RhY2 [Fm-3m] | TM | formation energy -0.4 eV per atom
In2ZnCu [P63/mmc] | HSE06 | formation energy 0.1 eV per atom
ZnHg3CdSe5 [Imm2] | PBEsol | bulk modulus 54 GPa
Al5PSb4 [R3m] | PBEsol | formation energy -0.2 eV per atom
SbNTe [P21/c], +1% biaxial strain in the (001) plane | HSE06+D3(BJ) | volume 33 Å³ per atom
AgTiZr [P4/nmm] | PBEsol | density of states within about 0.2 eV of the Fermi level 0.686 states/eV per atom | shear modulus (Hill average) 40.17 GPa | Young's modulus (Hill average) 107.9 GPa | elastic constant C11 163.9 GPa | elastic constant C12 63.16 GPa | elastic constant C13 109.9 GPa
Ca3GeO5 [P-43m] | r2SCAN+D3(BJ)-ATM | formation energy -2.8 eV per atom
Zr2Ta3TiN6 [R32] | r2SCAN | density 10.91 g/cm³ | mean distance to the nearest neighbour 2.197 Å | lattice constant a 5.228 Å | lattice constant c 16.53 Å | mean distance from the Zr site to its 6 nearest neighbours 2.261 Å
B2AsP [P-4m2] | LDA | volume 12 Å³ per atom
YLiTe2 [P3m1] | TM | hole mass (harmonic mean over directions) 0.387 m_e
pyrite-type ZnSe2 | r2SCAN | density 5.910 g/cm³ | mean distance to the nearest neighbour 2.462 Å | lattice constant a 6.308 Å | mean distance from the Se site to its first shell of neighbours 2.367 Å; vs lab value: a = 6.293 Å
V3GeS8 [Immm] | HSE06 | density of states within about 0.4 eV of the Fermi level 0.237 states/eV per atom | spin polarisation near the Fermi level 92.43 % | largest spin moment on one atom 1.602 μB
AgSnGe [F-43m], on the lattice of SnPtGe | PET-OMAD-S (machine-learned potential) (remark: without LO-TO splitting) | highest zone-center phonon 160 cm⁻¹
chalcopyrite CuGaS2 [I-42d], -1% uniaxial strain along [110] | HISS+SOC | calculated band gap 2.9 eV; vs lab value: unstrained CuGaS2 (chalcopyrite, I-42d): band gap = 2.4 eV (300 K)
VNb3Co4 [I4/mmm] | HSE06 | calculated band gap 0.0 eV
L12-ordered PtFe3, +3% biaxial strain in the (111) plane | PBEsol | magnetic moment 2.1 μB per atom; vs lab value: unstrained Fe0.75Pt0.25 (Pm-3m): saturation moment per atom = 2.15 μB
BeCuP [R-3m] | r2SCAN | lowest optical phonon at the zone centre (negative if imaginary) 84.31 cm⁻¹ | lattice thermal conductivity across the c axis at 300 K 5.284 W/(m K)
Au3SbSe4 [I-42m] | HSE06 | density of states within about 0.2 eV of the Fermi level 0.056 states/eV per atom
B3 MgSe, -2.4% biaxial strain in the (111) plane | r2SCAN | calculated smallest direct gap 3.346 eV; vs lab value: unstrained MgSe (zinc blende, F-43m): band gap = 4.05 eV (300 K)
ZrHf2Sc9 [Immm], -2.25% uniaxial strain along [010] | SevenNet-0 (machine-learned potential) | lowest optical phonon at the zone centre (negative if imaginary) 46.77 cm⁻¹
YMgNO [P4/mmm] | PBEsol (remark: without LO-TO splitting) | highest zone-center phonon 519 cm⁻¹
ZnRu2W [Fm-3m], at 10 GPa | WC | density of states within about 0.2 eV of the Fermi level 0.154 states/eV per atom | mean Fermi velocity 5.316 10⁵ m/s
Mo3Ir [Pm-3n], -2% uniaxial strain along [111] | PET-OMat-S (machine-learned potential) | energy relative to the unstrained cell 3.525 meV/atom | uniaxial stress, positive in tension -3.463 GPa
ordered Zr0.25Ti0.75Si [Cm] | PBEsol (remark: doubtful: it relaxed to a cell whose proportions differ from the given one's by over 8%) | bulk modulus 152 GPa
ZnSrNBr [R-3m] | DD-PBE0 | calculated smallest direct gap 2.566 eV
Cr4MnCaSe8 [F-43m], -0.5% uniaxial strain along [111] | r2SCAN | magnetic moment 1.2 μB per atom
ordered InP0.75Sb0.25 [R3m] | HSE06 | bulk modulus 60 GPa
RhWZr2 [P4/mmm] | PBEsol | resistivity times mean free path, ρλ (mean over directions) 11.32 10⁻¹⁶ Ω m² | resistivity times mean free path, ρλ (in the basal plane) 10.39 10⁻¹⁶ Ω m² | resistivity times mean free path, ρλ (along c) 13.80 10⁻¹⁶ Ω m² | Poisson's ratio (Hill average) 0.350 | longitudinal speed of sound in a polycrystal 4.883 km/s | transverse speed of sound in a polycrystal 2.346 km/s
ZrHf2Se2Te4 [P3m1], +1.6% uniaxial strain along [11-20] | mBEEF | density of states within about 0.2 eV of the Fermi level 0.146 states/eV per atom
hexagonal Pd2Ge [P-62m] | PBEsol | volume 15 Å³ per atom
MgSrBa [Imma], on the lattice of BaCaMg | HSE06 | calculated band gap 0.0 eV
Ga2Al2P3Sb [Amm2] | r2SCAN | formation energy -0.5 eV per atom